Computed values

tetragonal Zr2PdNiZn2In2 (P-4m2) was studied in HSE06, where its volume equals 17.2 Å³ per atom.
Within PBEsol, CsRbInGaO4 (I-4) is found to have a volume of 18.4 Å³ per atom.
monoclinic KInSi2O6 (C2/c) was studied in MACE-MPA-0 (machine-learned potential), where its volume equals 12.8 Å³ per atom.
tetragonal Ca3SnSe4 (P4/mmm) was studied in PBEsol, where its volume equals 25.7 Å³ per atom.
CdZn2Se3 (P3m1) (at 3 GPa) was studied in WC, where its volume equals 23.1 Å³ per atom.
hexagonal GeSb4Te7 (P-3m1) was studied in LDA, where its volume equals 29.9 Å³ per atom.
Within PET-MAD-S 1.6 (machine-learned potential), KAgPCl6 (C2) is found to have a volume of 27.8 Å³ per atom.
Within SevenNet-l3i5 (machine-learned potential), HfCoGe2Si2 (R3m) is found to have a volume of 16.6 Å³ per atom.
Within vdW-DF-C09, rhombohedral NaBiSeTe (R3m) is found to have a volume of 29.4 Å³ per atom.
Within HSEsol, orthorhombic RuGa2 (Fddd) (at p = 3 GPa) is found to have a volume of 13.4 Å³ per atom.
Within PBEsol, triclinic ZrTiSe4 (P-1) is found to have a volume of 21.2 Å³ per atom. In experiments on ZrTiSe4 (P2/m), the volume is 23.13 Å³/atom (diffraction).
tetragonal Hf2TaCN2 (I4mm) was studied in r2SCAN, where its volume equals 11.5 Å³ per atom.
Within LDA, trigonal MgAgCl3 (P-31m) (+1.2% isotropic strain within the (11-20) plane) is found to have a volume of 20.9 Å³ per atom.
C15 NbCr2 (Fd-3m) (+1% isotropic strain within the (001) plane) was studied in HISS, where its volume equals 13.1 Å³ per atom. As measured, unstrained NbCr2 (Fd-3m) has a volume of 14.13 Å³/atom (diffraction).
trigonal CsKPbF6 (P312) was studied in SevenNet-l3i5 (machine-learned potential), where its volume equals 24.9 Å³ per atom.
Within PET-MAD-S 1.6 (machine-learned potential), trigonal InGa3N4 (P3m1) is found to have a volume of 12.4 Å³ per atom.